Computed values

Compound & Space group & System & Method & Remark & Result & experiment \\
\hline
Na2FeAlSi4O12 & C2 & - & r2SCAN+U & without LO-TO splitting & highest Γ-point phonon frequency 1063 cm^-1 & - \\
Sc4Zn3Al & R-3m & - & r²SCAN & - & atomic volume 18.7 Å^3/atom & - \\
K2LiBO3 & C2 & - & r²SCAN & - & B_0 49 GPa & - \\
LiBO2 & I-42d & - & strained cells' levels (r2SCAN, without spin-orbit coupling) & - & electron DP constant 3.2 eV & - \\
BaCuP & P63/mmc & - & r²SCAN & - & total magnetic moment per atom 0.00 Bohr magnetons per atom & - \\
Cu3TiSe4 & P-43m & - & r²SCAN & - & B_0 32 GPa & - \\
cubic Ag2O & - & - & Meep, on r2SCAN with the gap of HSE06 & - & ER of the wire-grid polarizer (WGP) at 365 nm 3.0 dB; WGP transmittance at 365 nm 92 % & - \\
Tl3TaO4 & Imm2 & - & r2SCANh & - & calculated smallest direct gap 3.91 eV; calculated electronic band gap E_g with SOC included 3.29 eV; mass density 8.31 g/cm³; energy relative to competing phases 42 meV atom⁻¹ & - \\
KSrNb2O6 & P4/mmm & - & anisotropic Eliashberg theory in r2SCAN & - & anisotropic Eliashberg Tc with the r2SCAN functional (incl. SOC correction, if any) 0.0 K & - \\
K2Mg3S4 & P2/c & - & r²SCAN & - & atomic volume 25.3 Å^3/atom & - \\
LaTaO4 & Pbcm & - & DD-r2SCANH with spin-orbit coupling & - & DD-r²SCANH direct–fundamental gap difference E_g,dir − E_g 0.00 eV & - \\
Zn2GeO4 & Imma & - & HSE06 & - & E_form -1.62 eV atom⁻¹ & - \\
Mo3Si4(103) surface & I4/mmm & - & r²SCAN & - & surface energy 2.50 J/m² & - \\
Cu2Mg(PO4)2 & P21/c & - & HSE06 & - & E_form -2.03 eV atom⁻¹ & - \\
CsAu3Te3(110) surface & Pm-3n & - & r2SCAN+rVV10 & - & work function Φ 4.04 eV & - \\
InAlO3 & P63/mmc & - & r²SCAN & - & lattice thermal conductivity along the a axis at 300 K from the Boltzmann transport equation with r2SCAN 30.03 W/(m K); lattice thermal conductivity along the b axis at 300 K (BTE, r2SCAN) 30.03 W/(m K); lattice thermal conductivity along [001] at 300 K obtained by solving the BTE with r2SCAN force constants 26.31 W/(m K); phonon MFP at 50% of cumulative κ_L at 300 K from the Boltzmann transport equation with r2SCAN 103.3 nm; isotopically pure average lattice thermal conductivity at 300 K (r2SCAN, BTE) 28.84 W/(m K); four-phonon scattering fraction for heat-carrying modes at 300 K from the Boltzmann transport equation with r2SCAN 3.0 % & - \\
CClF3 & Cmc21 & - & BSE on r2SCAN & - & C K-edge XLD 20.80 Mb; BSE core-exciton binding energy of the first C K-edge peak 6.9 eV & - \\
AlNbO4 & P2/c & temperature: 300, grain: 20 & Boltzmann equation in the hybrid HSE06 & - & direction-averaged lattice thermal conductivity κ_lat at 300 K from the HSE06 phonon BTE 10.23 W/(m K); min. principal κ_L (300 K, BTE, HSE06) 6.82 W/(m K); max-to-min anisotropy ratio of the phonon thermal conductivity at 300 K from HSE06 BTE calculations 1.91; mean ratio of phonon linewidth to phonon frequency at 300 K from the Boltzmann equation with HSE06 force constants 1.59 %; coherence (tunnelling) conductivity normalised to total κ_L at 300 K (HSE06 + BTE) 5.39 %; isotropically averaged κ_ph for 20 nm grains at 300 K at the HSE06 level 4.93 W/(m K) & AlNbO4 (C2/m): thermal conductivity = 2 W/(m K) (polycrystal, 90.6% dense, 298 K, laser flash with DSC heat capacity) \\
rhombohedral AgSbTe2 & - & - & r2SCAN+rVV10, for the best-conducting or the mean polarisation & - & photon energy at which the interband ε_2 reaches 1 for the best-conducting or the mean polarization 0.73 eV & - \\
Mg3ZnO4 & Pm-3m & - & HSE06 & - & E_form -2.46 eV atom⁻¹ & - \\
double perovskite Sr2CoTeO6 & - & - & r2SCAN+U & - & calculated smallest direct gap 2.49 eV & - \\
Na4Fe(P3O9)2·2H2O & P-1 & - & Boltzmann equation in r2SCAN+U & without scattering by spins & κ_lat anisotropy (most conductive over least conductive direction) at T = 300 K calculated with r2SCAN+U 1.36; lattice thermal conductivity along the least conductive direction at 300 K (r2SCAN+U) 0.87 W/(m K); κ_l,avg (300 K, phonon BTE, r2SCAN+U) 1.05 W/(m K) & - \\
ScGe2 & Cmmm & - & r²SCAN & - & intermediate-to-maximum principal plasma frequency ratio 0.99; solar absorptance of a flat surface 39 %; luminous transmittance in daylight (10 nm film) 19 %; localised surface plasmon Q factor (−ε_1/ε_2) for 633 nm light 0.08; reflectivity at 633 nm 58 %; absolute reflectance anisotropy between polarizations at 633 nm 3 points & - \\
BaCaSn(101) surface & Pnma & - & r²SCAN & - & surface energy 0.57 J/m² & - \\